When Ta2O5 (Amm2) at ambient pressure is measured, the band gap is 4.0 eV (powder, diffuse reflectance). At the r²SCAN level, Ta2O5 (C2/m) (pressure: 6 GPa) shows a computed minimum direct band gap of 2.590 eV.
At the r²SCAN+rVV10 level, Mn2Ga2Se5 (P-3m1) (remark: not the ground state) shows a total magnetic moment per atom of 1.1 Bohr magnetons per atom.
According to TM, Rh3IrAl4 (P4/mmm) has an electronic DOS in a window of about ±0.2 eV centered on the Fermi energy of 0.274 states/eV per atom.
At the GGA-PBEsol level, La2SmO4Cl (P4/mmm) shows a computed E_gap of 0.0 eV.
According to SCAN+rVV10, SnGe5Se5Te (P2/m) (remark: doubtful: it includes the strain energy of another functional's geometry) has an E_f of -0.2 eV per atom.
According to r²SCAN, TaTi3C2Ge2 (Pmm2) (+0.8% uniaxial strain along [001]) has a d_max from Ta to its first coordination shell of 2.231 Å and a strain averaged over the two transverse directions of -0.156 %.
According to HSE, CoIr8 (I4/mmm) (remark: without LO-TO splitting) has a highest Γ-point phonon frequency of 214 cm-1.
At the SevenNet-l3i5 (machine-learned potential) level, TiMn2Fe5 (I4/mmm) shows an elastic stiffness coefficient c11 of 203.4 GPa, an elastic stiffness coefficient c12 of 206.0 GPa, an elastic stiffness coefficient c13 of 167.9 GPa, an elastic stiffness coefficient c33 of 287.5 GPa and an elastic stiffness coefficient c44 of 106.2 GPa.